We ran r2SCAN+D3(BJ)-ATM on tetragonal Nb1 Sb1 V1 Zr1 [I4/mmm] and found that its volume is 18.6 Å³ per atom.
We ran PET-OMat-S (machine-learned potential) on orthorhombic B2 Ti1 W1 [Amm2] and found that its volume is 10.4 Å³ per atom.
We ran r2SCAN+rVV10 on monoclinic manganese phosphorus trisulfide (MnPS3) [C2/m] and found that its largest spin moment on one atom is 4.375 μB. In the lab, it shows an ordered moment of 4.43 μB (for Mn, by neutron diffraction).
When monoclinic Sc1 Zr5 [Cm] (at 0.5 gigapascals) is calculated with HSE06, the density of states within about 0.2 eV of the Fermi level is 0.515 states/eV per atom.
We ran r2SCAN on Cs2H2Te [C2/c] and found that its mean electron effective mass is 0.57 electron masses.
We ran r2SCAN-L on stannite Cu2HgSnS4 and found that its formation energy is -0.37 eV per atom.
We ran HSE06 on rhombohedral As1 Li1 Rb5 Sb1 [R3m] and found that its mean electron effective mass is 0.16 electron masses.
We ran HSE06+D3 on cubic krypton (Kr) [Fm-3m] and found that its calculated smallest direct gap is 8.646 eV and its median energy of the optical transitions is 14.24 eV. Experiment gives Kr (solid, Fm-3m) a band gap of 11.61 eV.
We ran EAM (force field) on monoclinic Co4 Fe5 Ni1 [P2/m] (remark: doubtful) and found that its volume is 11.4 Å³ per atom.
When CoNi5Si3 [Amm2] is calculated with r2SCAN+rVV10, the volume is 10.5 Å³ per atom.
When ZrMn2Pd9 [P4/mmm] is calculated with r2SCAN, the net magnetic moment is 0.77 μB per atom.
We ran HSE06 on tetragonal calcium titanate [I4/mcm] and found that its volume is 11.1 Å³ per atom. When it is measured, the volume is 11.76 Å³/atom (298 K, diffraction).